Calculated properties

r2SCAN+U predicts that Tl2PbVO4 [P21/m] has an energy of formation of -1.54 eV/atom.

r2SCAN+rVV10 gives Na4OI2 [I4/mmm] a change of the mean refractive index with pressure of 12.42 10⁻³ per GPa, a largest stress-optic coefficient of 4.42 per TPa, a largest acousto-optic figure of merit for longitudinal sound of 3.99 10⁻¹⁵ s³/kg and a largest Brillouin figure n⁷p²/ρv of 88.0 10⁻⁹ m² s/kg.

DFT (r2SCAN) predicts that Ga₂AlO₄ [Imma] has an energy of formation of -2.19 eV/atom.

hybrid DFT (HSE06) gives MnRh2O4 [Fd-3m] a net moment of 0.00 μB/atom.

DFT (r2SCAN) gives SrPtTeO₆ [P312] a net moment of 0.00 μB/atom.

hybrid DFT (HSE06) gives orthorhombic MgSiN₂ a calculated least direct gap of 6.00 eV, a density of 3.16 g/cm³ and an energy above competing phases of -215 meV/atom. Experimentally, it has a density of 3140 kg/m³, or 3.14 g/cm³ (ceramic, 300 K). Experimentally, MgSiN2 (Pna21) has a smallest direct gap of 6.35 eV (film, optical transmittance).

r2SCAN+D4 predicts that SbTeBr [Pnma] has a net moment of 0.00 μB/atom.

r2SCAN's bands fitted to HSE06's (with spin-orbit coupling) predicts that TlCuO [I4₁/a] (temperature: 900, bands: hse06, doping: 19) has a band gap of the bands used, in HSE06 with spin-orbit coupling, negative for an overlap of 1.24 eV.

DFT (r2SCAN) predicts that Mg₃Ta₃W₂Au₄ [P4mm] has a density of 14.16 g/cm³, an energy above competing phases of 24 meV/atom, a cohesive energy of 5.24 eV/atom and a states at Fermi level of 0.39 per eV per atom.

DFT (r2SCAN) predicts that the (011) surface of ScPtCd [Cmcm] has a surface energy of 1.13 J/m2.

G0W0@r2SCAN gives Pb₄Lu₂O₇ [Iba2] a calculated excess of the least direct gap over the band gap by G0W0, before the exciton of 0.06 eV.

DD-r2SCANH predicts that MgAl2SiN4 [P21] has a calculated band gap of 6.20 eV.

hybrid DFT (HSE06) gives CaHf₅TiTaCo₇Sb₇As [R3m] (temperature: 300) a share of the heat-carrying phonons' scattering that is by four-phonon collisions at 300 K by the Boltzmann equation in HSE06 of 2.8 % and a free path beyond which half of the heat is carried at 300 K by the Boltzmann equation in HSE06 of 57.1 nm.

TASK predicts that AlHO [Cmmm] has a calculated excess of the least direct gap over the band gap in TASK of 0.78 eV.

DFT (r2SCAN) predicts that ordered MgSe₀.₅S₀.₅ [P4̄m2] has a bulk modulus of 54 GPa.

hybrid DFT (HSE06) predicts that BaNd₂MnO₅ [I4/mcm] (temperature: 300) has a share of the heat-carrying phonons' scattering that is by four-phonon collisions at 300 K by the Boltzmann equation in HSE06 of 16.2 % and a free path beyond which half of the heat is carried at 300 K by the Boltzmann equation in HSE06 of 6.8 nm.